compound & space group & case & method & result & experimental value \\
\hline
KSrCO3F & P-6m2 & uniaxial strain ∥ [0001]: +3% & DFT (PBEsol) & lattice constant a 5.216 Å; lattice constant c 4.836 Å; density 2.998 g/cm³; mean distance to the nearest neighbour 1.856 Å; shortest distance from Sr to its first shell of neighbours 2.418 Å; longest distance from Sr to its first shell of neighbours 2.616 Å & unstrained KSrCO3F (P-6m2): a = 5.26, c = 4.696 Å \\
Hf3Zr2TiN6 & Cm & uniaxial strain ∥ [100]: -0.5% & DFT (PBE) & lattice constant a 13.89 Å; lattice constant b 3.194 Å; lattice constant c 6.386 Å; density 10.22 g/cm³; mean distance to the nearest neighbour 2.219 Å; shortest distance from Ti to its first shell of neighbours 2.199 Å & - \\
CdZn3S2Te2 & Cmm2 & -1% (010) biaxial strain & r2SCAN meta-GGA & lattice constant a 8.197 Å; lattice constant b 8.439 Å; lattice constant c 5.774 Å; density 5.221 g/cm³; mean distance to the nearest neighbour 2.462 Å; shortest distance from Cd to its first shell of neighbours 2.564 Å & - \\
cubic ZrO2 & Fm-3m & - & r2SCAN meta-GGA & lattice constant a 5.089 Å; density 6.209 g/cm³; mean distance to the nearest neighbour 2.204 Å; shortest distance from Zr to another atom 2.204 Å & a = 5.12 Å (cubic fluorite), density 5.89 g/cm³ (cubic, single crystal, synthetic gem cubic zirconia) \\
SiGe & Imm2 & - & DFT (PBE) & lattice constant a 3.966 Å; lattice constant b 6.861 Å; lattice constant c 6.870 Å; density 3.578 g/cm³; mean distance to the nearest neighbour 2.403 Å & - \\
NbMo2CN2 & P-6m2 & -1% biaxial strain in the (11-20) plane & DFT (PBEsol) & lattice constant a 2.877 Å; lattice constant c 8.362 Å; density 8.925 g/cm³; mean distance to the nearest neighbour 2.160 Å; shortest distance from Mo to its first shell of neighbours 2.154 Å; longest distance from Mo to its first shell of neighbours 2.167 Å & - \\
ZrAg2 & I4/mmm & - & DFT (PBEsol) & lattice constant a 3.512 Å; lattice constant c 8.907 Å; density 9.281 g/cm³; mean distance to the nearest neighbour 2.868 Å & - \\
Mo2C & Pbcn & - & DFT (PBEsol) & lattice constant a 4.705 Å; lattice constant b 6.005 Å; lattice constant c 5.172 Å; density 9.268 g/cm³; mean distance to the nearest neighbour 2.083 Å & a = 4.731 Å (powder XRD, on the paper's own axes), density 9.18 g/cm³ (orthorhombic, 298 K) \\
ordered Ge0.5Si2.5N4 & Pm & - & DFT (PBE) & lattice constant a 7.722 Å; lattice constant b 2.957 Å; lattice constant c 7.746 Å; density 3.518 g/cm³; mean distance to the nearest neighbour 1.750 Å; β of the conventional cell 119.8 ° & - \\
Rb2LiRhCl6 & P-3m1 & - & DFT (PBEsol) & lattice constant a 6.923 Å; lattice constant c 6.035 Å; density 3.271 g/cm³; mean distance to the nearest neighbour 2.568 Å & - \\
Cd3F2Br2Cl2 & Fmmm & uniaxial strain ∥ [010]: +2% & DFT (PBEsol) & lattice constant a 8.454 Å; lattice constant b 10.78 Å; lattice constant c 11.20 Å; density 3.943 g/cm³; mean distance to the nearest neighbour 2.364 Å; shortest distance from F to its first shell of neighbours 2.114 Å & - \\
Mn2SbO4 & P-1 & - & PBE+U & lattice constant a 6.225 Å; lattice constant b 6.277 Å; lattice constant c 6.433 Å & - \\
EuAg2Sn3Sb & Pnma & - & PBE+U & lattice constant a 20.42 Å; lattice constant b 4.764 Å; lattice constant c 7.575 Å & - \\
ilmenite-type LiTaO3 & - & - & DFT (PBE) & lattice constant a 5.258 Å; lattice constant c 14.48 Å; density 6.781 g/cm³; mean distance to the nearest neighbour 1.973 Å & LiTaO3 (trigonal, R3c): density 7.45 g/cm³ (single crystal, 298 K) \\
HfCu5 & F-43m & at 10 gigapascals & DFT (PBE) & lattice constant a 6.736 Å; density 10.78 g/cm³; mean distance to the nearest neighbour 2.511 Å; mean distance from the Cu site to its first shell of neighbours 2.558 Å & - \\
In2GaAs3 & P6_3mc & +0.5% (0001) biaxial strain & DFT (PBE) & lattice constant a 4.285 Å; lattice constant c 21.07 Å; density 5.196 g/cm³; mean distance to the nearest neighbour 2.592 Å; shortest distance from As to its first shell of neighbours 2.506 Å; longest distance from As to its first shell of neighbours 2.689 Å & - \\